DFT results

- CsRbSnI6 in P42/mmc: PET-OMat-S (machine-learned potential) V/N 47.7 A^3/atom
- SnGeSc4S8 in R3m: DFT-HSE06 V/N 23.4 A^3/atom
- cubic Nb3Sn, -1% (110) biaxial strain: DFT-PBEsol V/N 18.1 A^3/atom [experiment: unstrained Nb3Sn (Pm-3n): volume = 18.49 Å³/atom (diffraction)]
- TiWRu3Co3 in P-4m2, +1% (100) biaxial strain: MACE-MPA-0 (machine-learned potential) V/N 13.2 A^3/atom
- In4As3 in R-3m, at 4 GPa: DFT-r2SCAN V/N 22.9 A^3/atom
- InBAsSb in P4/mmm: HSE12 V/N 20.2 A^3/atom
- Pd7Cd in Fm-3m, -2.4% (110) biaxial strain: HISS V/N 15.1 A^3/atom
- C18H12Br4 in P-1, at 8 GPa: rVV10 V/N 9.5 A^3/atom
- Mg2Sc2Pd3Pt9 in Cm, Cm order with 33% unlike pairs: PET-OMAD-S (machine-learned potential) V/N 15.1 A^3/atom
- TiS in P-6m2: DFT (LDA) V/N 14.0 A^3/atom [experiment: TiS (R-3m): volume = 14.86 Å³/atom (diffraction)]
- hexagonal close-packed Ru: SCAN V/N 13.4 A^3/atom [experiment: volume = 13.55 Å³/atom (diffraction)]
- ZnHfNbC in P2/m: DFT-PBEsol V/N 14.9 A^3/atom
- HfNi2Al5 in I4/mmm: optB88-vdW V/N 14.8 A^3/atom
- LiCd2GaS4 in I-4, +3% (001) biaxial strain: DFT-HSE06 V/N 23.0 A^3/atom
- Pd2PtC2 in C2: DFT-PBEsol V/N 12.2 A^3/atom
- Hg4Zn4SeSTe6 in P1, +3.6% (001) biaxial strain: Stillinger-Weber (force field) V/N 30.1 A^3/atom
- Ta5B6 in Cmmm: PET-MAD-S 1.6 (machine-learned potential) V/N 10.6 A^3/atom [experiment: volume = 10.61 Å³/atom (diffraction)]
- Zr2CuAl in P4/mmm: DFT-PBEsol V/N 17.6 A^3/atom
- Au in Fm-3m, [110] axis strained uniaxially by -1.2%: DFT (LDA) V/N 16.8 A^3/atom [experiment: unstrained Au (Fm-3m): volume = 16.96 Å³/atom (diffraction)]
- ScPt2Cd in P4/mmm, at 10 GPa: DFT-PBEsol V/N 16.1 A^3/atom
- MnNi2Zn in R-3m: DFT-r2SCAN (remark: not the ground state) V/N 11.9 A^3/atom
- Mg4SSeTe2 in C2/m: SevenNet-0 (machine-learned potential) V/N 23.1 A^3/atom
- Be4ZnTe5 in I-4m2: DFT-r2SCAN V/N 23.8 A^3/atom
- FePt3Pd8 in P2/m: EAM (force field) V/N 14.4 A^3/atom